PBEsol gives zirconium disilicide (ZrSi2) (space group #63) a mean atomic volume of 16.3 Å3/atom. In experiments on ZrSi2 (Cmcm), the volume is 16.71 Å³/atom (diffraction).
PBEsol predicts that a (11-20)-oriented surface of MgS2 (space group #166) (slab thickness = 21.9 Å) (remark: doubtful: it includes the strain energy of another functional's geometry) has a specific surface energy of 0.65 J/m^2.
PBE predicts that Mg5HgSTe3Se2 (space group Cm) has a hole eff. mass (directional harmonic avg.) of 0.408 m_e.
PBE predicts that the (11-20) surface of MgZnO2 (space group P3m1) (8.2 Å film) has an electron affinity χ of 3.67 eV.
RPBE gives P substituting for O (next to 2 Zr) in Ba2HfZrO6 (space group P4/mmm) (1 in 18) a net spin magnetisation per cell of 1 μB and a maximum local spin moment of 0.668 μB.
HSE06@PBE gives ordered MgTe0.25Se0.75 (space group #215) a calculated largest Eg near the Fermi energy of 2.940 eV and a calculated electronic gap between occupied and empty levels of 2.940 eV.
PBE predicts that HfGeSi2O8 (space group #119) has a hole eff. mass (directional harmonic avg.) of 2.142 m_e and a Γ-point frequency of the computational cell's topmost phonon branch of 1024 cm-1.
PBE gives Pb3C2Ge (space group P3m1) a mean atomic volume of 23.6 Å3/atom.
LDA predicts that a (10-10)-oriented surface of LiAuSn2 (space group #164) (slab thickness = 3.7 Å) has a specific surface energy of 0.70 J/m^2.
revPBE predicts that a (001)-oriented surface of Ru2Al3 (space group #139) (slab thickness = 21.4 Å) has a calculated band gap Eg of 0.00 eV.
PBEsol gives the (110) surface of AuSn3 (space group P4/mmm) (6.3 Å film) (remark: doubtful) a density of states N(E) averaged over approximately EF ± 0.2 eV of 0.595 states/eV per atom.
PBE predicts that the (11-20) surface of Ti2NP (space group R-3m) (7.9 Å film) has a specific surface energy of 1.66 J/m^2.
PET-OMat-S (machine-learned potential) predicts that Ag2PAs2Br (space group #31) (remark: without LO-TO splitting) has a top zone-centre optical mode of 302 cm-1.
HSE06@PBE gives a (110)-oriented surface of ordered Ge0.5Si0.5O2 (space group #20) (slab thickness = 10.0 Å) an electron affinity χ of 3.73 eV.
PBEsol predicts that the point defect V_S⁰ (site 2 of 4) in magnesium monosulfide (MgS) (space group #186) (Mg-rich limit, 48-atom supercell) has an E_f of 1.35 eV.
PBE+D3(BJ) predicts that an isolated sheet of SnCuO2 (space group #99) (3 monolayers) (remark: doubtful) has a density of states N(E) averaged over approximately EF ± 0.2 eV of 0.382 states/eV per atom.